HISS predicts that Sn2HgNiY (space group I-4m2, tetragonal) has a density of states within about 0.2 eV of the Fermi level of 0.186 states/eV per atom.

PBEsol predicts that CsNaIn2O2 (space group Cm) has a formation energy of -1.04 eV per atom.

HSE06 predicts that GaNb2Ti (space group P4/mmm, tetragonal) has a density of states within about 0.2 eV of the Fermi level of 0.812 states/eV per atom.

r2SCAN predicts that Cs2SbOF5 (space group I4mm, tetragonal) has an electron effective mass of 0.77 electron masses.

r2SCAN predicts that PdK2Br4 (space group I4/mmm, tetragonal) has a density of 3.505 g/cm³, a mean distance to the nearest neighbour of 2.729 Å, a lattice constant a of 7.443 Å, a lattice constant c of 8.623 Å and a mean distance from the K site to its 8 nearest neighbours of 3.406 Å. Experiment gives PdK2Br4 (P4/mmm) a density of 3.559 g/cm³.

HSE06 gives ZnMgSi2As4 (space group Pc, monoclinic) (remark: doubtful: it includes the strain energy of another functional's geometry) an energy of mixing from MgSiAs2 and ZnSiAs2 in the Pna21 structure of 7.684 meV/atom.

r2SCAN predicts that InLu3C6N12 (space group R3, rhombohedral) has a computed band gap of 3.77 eV.

r2SCAN+rVV10 gives SiC (space group P-6m2, hexagonal) (ε_[11-20] = +1%, uniaxial) a volume of 14.1 Å³ per atom. In the lab, unstrained SiC (R3m) shows a volume of 10.33 Å³/atom (diffraction).

MACE-MPA-0 (machine-learned potential) predicts that ordered Ge0.75Sn0.25Te (space group R-3m, rhombohedral) has a volume of 28.4 Å³ per atom.

HSE06 predicts that LaCu2InO4 (space group P-3m1) has a lattice constant a of 3.596 Å, a lattice constant c of 11.44 Å, a density of 5.763 g/cm³, a mean distance to the nearest neighbour of 1.944 Å, a shortest distance from Cu to its first shell of neighbours of 1.814 Å and a longest distance from Cu to its first shell of neighbours of 1.825 Å.

vdW-DF-C09 predicts that InAgSeTe (space group R3m, rhombohedral) has a density of states within about 0.2 eV of the Fermi level of 0.065 states/eV per atom.

PBEsol predicts that V3W2Al (space group P4/mmm) has a lowest optical phonon at the zone centre (negative if imaginary) of 106.3 cm⁻¹, a resistivity from phonons at 300 K (in the basal plane) of 29.58 μΩ cm, a resistivity from phonons at 300 K (along c) of 41.40 μΩ cm, an electron-phonon coupling constant λ of 0.333 and an electrons' mean free path at 300 K of 5.273 nm.

HSE06 gives BiInRb2I6 (space group R3, rhombohedral) (under 3 GPa pressure) a computed band gap of 1.29 eV.

PBEsol gives Hg4MgSTe4 (space group I-4m2, tetragonal) ((001) plane strained biaxially by -1.5%) (remark: without LO-TO splitting) a highest zone-center phonon of 274 cm⁻¹.

SOGGA gives Zn3Cd2Rh (space group P4/mmm, tetragonal) a density of states within about 0.4 eV of the Fermi level of 0.322 states/eV per atom.

r2SCAN predicts that AlLaPtAu (space group R3m) has a volume of 21.8 Å³ per atom.